PbZnTe$_{2}$ (R3m, rhombohedral), (0001) biaxial strain, ε = +2% by optB88-vdW → m$_{e}$* 0.22 m_0
NpRu$_{2}$Ge$_{2}$ (I4/mmm, tetragonal) by r²SCAN+SOC → DOS within ~0.2 eV of E$_{F}$ 0.685 states/eV per atom, largest atomic spin magnetic moment 3.583 μB, largest magnitude of the atomic orbital moment μ$_{L}$ 2.606 μB
LaNiO$_{6}$I (P312, trigonal) by HISS → magnetic moment 0.2 μ_B/atom
Cu2HgGeS2Te2 (Fmm2) by DFT-r2SCAN → DOS within ~0.2 eV of E$_{F}$ 0.080 states/eV per atom
PtOF$_{3}$ (C2/m, monoclinic), in the unit cell of NiOF$_{3}$ by r²SCAN+rVV10 → DOS within ~0.2 eV of E$_{F}$ 1.165 states/eV per atom
ordered YAs$_{0.25}$P$_{0.5}$Sb$_{0.25}$ (Imma, orthorhombic), Imma configuration, 46% heteroatomic pairs by MACE-MPA-0 (machine-learned potential) → heat of formation -1.5 eV/atom
VNiGe (Pnma, orthorhombic) by DFT-r2SCAN → DOS within ~0.4 eV of E$_{F}$ 0.743 states/eV per atom
CsScTe2 (Ama2) by DFT-PBEsol → m$_{e}$* 1.82 m_0
Mn$_{3}$AgAl$_{4}$ (Pmmm, orthorhombic) by DFT-PBEsol → magnetic moment 0.6 μ_B/atom
NaHSe (P2$_{1}$/m, monoclinic) by DFT (LDA) → Voigt–Reuss–Hill shear modulus 11.81 GPa, E$_{Hill}$ 30.63 GPa, ν$_{H}$ 0.296, polycrystalline longitudinal sound velocity 3.558 km/s, polycrystalline transverse sound velocity 1.914 km/s
33R-SiC, at p = 8 GPa by DFT-PBEsol → m$_{e}$* 0.47 m_0 [experiment: SiC (phase not stated) at ambient pressure: electron mass 0.6 m_e (mean value)]
Cd3Zn2Se3Te2 (Cm), -2.25% uniaxial strain along [100] by PBE0 → computed band-gap energy 2.0 eV
BaZnPb$_{2}$ (I4/mmm, tetragonal) by DFT-PBEsol → DOS within ~0.2 eV of E$_{F}$ 0.474 states/eV per atom
CH7N7O4 (Pc), at 4 GPa by rVV10 → atomic volume 8 Å^3/atom [experiment: CH7N7O4 (Pc) at ambient pressure: volume 9.59 Å³/atom (293 K, diffraction)]
Ca$_{2}$B$_{2}$SiO$_{7}$ (P$\bar{4}$2$_{1}$m, tetragonal), +2% strain applied along the [100] axis by GLLB-SC → m$_{e}$* 0.56 m_0
BaAg$_{2}$Si (R3m, rhombohedral) by vdW-DF2 (remark: doubtful: it includes the strain energy of another functional's geometry) → heat of formation -0.1 eV/atom
PtAuSe$_{2}$ (P2/m, monoclinic) by DFT-HSE06 → computed band-gap energy 0.0 eV
Ni$_{4}$Te$_{3}$SO$_{4}$ (I4mm, tetragonal), treated as non-magnetic by BEEF-vdW → DOS within ~0.4 eV of E$_{F}$ 0.709 states/eV per atom
BaGdO$_{6}$I (P312, trigonal) by DFT-HSE06 → magnetic moment 0.8 μ_B/atom
Co$_{2}$Pt$_{2}$Cu$_{3}$ (C2/m, monoclinic), +1.5% equibiaxial strain in (001), other strain components zero by HSE03 → magnetic moment 0.7 μ_B/atom
Zn$_{2}$HgS$_{2}$Te (I$\bar{4}$m2, tetragonal) by LMBJ → m$_{h}$* (harmonic average over directions) 0.365 m_0
Zn$_{2}$SeO (P$\bar{4}$m2, tetragonal) by DFT-PBEsol → atomic volume 16 Å^3/atom
GaBSi$_{4}$As$_{2}$ (I$\bar{4}$, tetragonal), in the unit cell of GaBSi$_{4}$P$_{2}$ by TASK → computed band-gap energy 0.3 eV
C3H12AlN (R3m), at 3 GPa by SCAN+rVV10 (remark: doubtful) → m$_{e}$* 1.77 m_0
ordered In$_{0.2}$Ga$_{0.2}$Al$_{0.6}$P (R3m, rhombohedral), (0001) biaxial strain, ε = +1.2% by DFT-r2SCAN → strain perpendicular to the (0001) plane -0.585 %
ScAuSn (P63/mmc) by PET-MAD-S 1.6 (machine-learned potential) → atomic volume 21 Å^3/atom [experiment: ScAuSn (F-43m): volume 22.04 Å³/atom (diffraction)]
ordered Cd$_{0.5}$Mg$_{0.5}$S$_{0.5}$Te$_{0.5}$ (I$\bar{4}$m2, tetragonal), at p = 6 GPa by DFT-PBEsol → DOS within ~0.2 eV of E$_{F}$ 0.102 states/eV per atom
V5Ru3 (P4/mmm), +0.75% biaxial strain in the (001) plane by DFT-HSE06 → computed band-gap energy 0.0 eV
Y3SnC (Pm-3m) by TM → heat of formation -0.8 eV/atom
MoMnF5 (C2/c) by DFT-PBEsol → magnetic moment 0.3 μ_B/atom
IrRu$_{5}$ (Cmmm, orthorhombic) by SevenNet-0 (machine-learned potential) → atomic volume 14 Å^3/atom
Al$_{6}$N$_{2}$P$_{3}$As (P3m1, trigonal) by DFT-PBEsol → lowest optical-branch frequency at the BZ center (negative for an imaginary mode) 47.51 cm-1